Computed values

- ordered Hf$_{0.25}$Ti$_{0.75}$Si (Pm), [100], [010] shear strain component = +2.25%: PBE density of electronic states g(E) within roughly 0.4 eV on either side of the Fermi level 0.392 states/eV per atom
- Hf3ZrSe8 (C2/m), -2% biaxial strain in the (100) plane: r2SCAN+rVV10 theoretical minimum direct band gap 0.613 eV
- Sc2Ni2N3Cl3 (P-6m2): PET-OMat-S (machine-learned potential) cell volume per atom 15.3 Å³/atom
- NbBr4 (C2/m), +1.5% biaxial strain in the (100) plane: r2SCAN+D3(BJ) maximum first-shell Br–neighbour separation r$_{max}$ 2.713 angstrom, perpendicular strain ε$_⊥$ along the (100) normal -1.622 %
- Ge3SiO8 (C2/m), +2.25% shear strain between [100] and [010]: PBEsol mean nearest-neighbour (NN) spacing 1.823 angstrom, smallest first-neighbour distance of germanium 1.845 angstrom, maximum first-shell Ge–neighbour separation r$_{max}$ 1.924 angstrom
- GeTaCSn (P3m1): PET-OMAD-S (machine-learned potential) lowest zone-centre optic mode frequency (negative when imaginary) 55.02 1/cm
- ScGaTe$_3$ (P3m1): r2SCAN+SOC density of electronic states g(E) within roughly 0.2 eV on either side of the Fermi level 0.152 states/eV per atom
- YInGa4Al2N8 (Pm), +2.4% uniaxial strain along [100]: PBEsol unit-cell edge length a 5.837 angstrom, cell length b 3.247 angstrom, c 10.54 angstrom, ρ 5.393 g/cm^3, mean nearest-neighbour (NN) spacing 1.951 angstrom, smallest first-neighbour distance of yttrium 2.126 angstrom
- MgZn2O3 (R3): PBE CBM effective mass 0.23 m₀
- Ti2MoPtSi4 (Pm), +3% biaxial strain in the (001) plane, other dimensions held: PBEsol theoretical energy gap 0.00 eV
- selenium (Se) (Pm$\bar{3}$m): r²SCAN density of electronic states g(E) within roughly 0.2 eV on either side of the Fermi level 0.473 states/eV per atom, average Fermi velocity 16.41 10⁵ m/s
- ordered In$_{0.75}$Ga$_{0.25}$P (Cm): LDA theoretical energy gap 0.61 eV; vs experiment: In0.75Ga0.25P (P63mc): band gap 1.6 eV (nanostructure, 10 K, photoluminescence assigned to band-to-band emission)